Calculated properties

Compound; Space group; System; Functional; Result; observed
WSiGe; Pmmn; (010) surface, 16.1 Å film; DFT-PBE; "⟨dNN⟩ 2.624 Å; slab thickness d between the centres of the outermost atoms 15.16 Å; shortest interatomic distance d_min 2.510 Å"; -
CdMgSSe; Pmm2; -; r2SCAN+rVV10; reciprocal of the direction-averaged inverse hole effective mass 0.454 m0; -
SnTi3; Cmcm; (001)-oriented surface, thickness t = 7.1 Å; DFT-PBE; work function Φ 4.2 eV; -
Rb2Se3; Cmc21; (110)-oriented surface, thickness t = 6.2 Å; PET-OMAD-S (machine-learned potential); surface energy 0.2 J/m²; -
chromium silicon telluride (CrSiTe3); R-3; ultrathin sheet, 1-layer; PBE+D3(BJ); ionization potential 4.8 eV; -
antimony trisulfide (Sb2S3); C2/m; -; SevenNet-0+D3(BJ) (machine-learned potential); atomic volume 23 Å³ per atom; Sb2S3 (Pnma): volume = 24.37 Å³/atom (diffraction)
hcp Hf; P63/mmc; (10-10) surface, 13.7 Å film; DFT-PBEsol; "⟨dNN⟩ 3.052 Å; slab thickness d between the centres of the outermost atoms 11.63 Å; shortest interatomic distance d_min 3.033 Å"; -
PPdTe; Cm; (010)-oriented surface, thickness t = 5.4 Å; DFT (LDA); work function Φ 4.9 eV; -